Calculated properties

MgIn2GeN4 [Pmn21], temperature: 300; r²SCAN+rVV10; largest principal value of the r2SCAN BTE lattice thermal conductivity tensor at 300 K: 52.70 W m⁻¹ K⁻¹; direction-averaged phonon thermal conductivity of the isotopically pure crystal at 300 K from the Boltzmann transport equation with r2SCAN: 47.94 W m⁻¹ K⁻¹; four-phonon contribution to the total scattering rate of heat-carrying phonons at 300 K (BTE, r2SCAN): 3.4 %; κ-weighted median phonon MFP (r2SCAN, BTE, 300 K): 346.5 nm; κ$_{L}$ along a at 300 K (BTE, r2SCAN): 52.70 W m⁻¹ K⁻¹; component of the lattice thermal conductivity tensor along b at 300 K (DFT-r2SCAN, BTE): 43.14 W m⁻¹ K⁻¹
Ba$_{7}$As$_{3}$ [P6$_{3}$mc, #186]; r2SCAN; V/N: 43.5 Å^3/atom
Cr2B3 [Cmcm]; LDA; density ρ: 6.07 g/cm^3; energy above the convex hull of competing phases: 30 meV/atom; density of states at the Fermi level: 0.63 per eV per atom [experimental value: density = 5.6 g/cm³ (orthorhombic)]
LiIr [P-6m2]; r2SCAN; V/N: 13.3 Å^3/atom [experimental value: volume = 13.36 Å³/atom (diffraction)]
monoclinic samarium sesquioxide; r2SCAN; modulus of elasticity in shear: 60 GPa; Young modulus: 158 GPa [experimental value: shear modulus = 54.8 GPa (polycrystal, room-temperature moduli extrapolated linearly to zero porosity), Young's modulus = 145 GPa (polycrystal, room-temperature moduli extrapolated linearly to zero porosity)]
bismuth tetratitanate (Bi$_{2}$Ti$_{4}$O$_{11}$) [C2/c, #15]; Boltzmann equation in the hybrid HSE06; proportion of lattice thermal conductivity due to interband phonon tunnelling at 300 K (Boltzmann transport, HSE06): 32.69 %; anisotropy factor κ$_{lat}$(max)/κ$_{lat}$(min) at T = 300 K from the BTE with the HSE06 hybrid functional: 1.39; smallest eigenvalue of the HSE06 κ$_{l}$ tensor at 300 K: 2.34 W m⁻¹ K⁻¹; phonon ⟨Γ/ω⟩ at 300 K (HSE06, BTE): 3.79 %; average lattice thermal conductivity at 300 K from the Boltzmann transport equation (HSE06): 2.79 W m⁻¹ K⁻¹
barium indium oxide (Ba$_{2}$In$_{2}$O$_{5}$) [Ima2, #46], temperature: 300, grain: 5; Boltzmann equation in r²SCAN; r2SCAN BTE lattice thermal conductivity at 300 K, averaged over x, y and z: 2.77 W m⁻¹ K⁻¹; smallest eigenvalue of the κ$_{L}$ tensor at 300 K (r2SCAN-BTE): 2.63 W m⁻¹ K⁻¹; ratio of largest to smallest principal lattice thermal conductivity at 300 K from the phonon Boltzmann equation at the r²SCAN level: 1.12; ⟨Γ/ω⟩ (phonon BTE, r2SCAN, 300 K): 3.31 %; proportion of κ$_{L}$ due to wave-like phonon tunnelling at 300 K (Boltzmann equation, r2SCAN): 13.36 %; average lattice thermal conductivity at 300 K for a grain size of 5 nm (BTE, r2SCAN): 0.980 W m⁻¹ K⁻¹
alpha-PbBiVO$_{5}$; HSE06; calculated E$_{g}$ (direct): 4.16 eV; density ρ: 6.69 g/cm^3; energy above the convex hull of competing phases: -13 meV/atom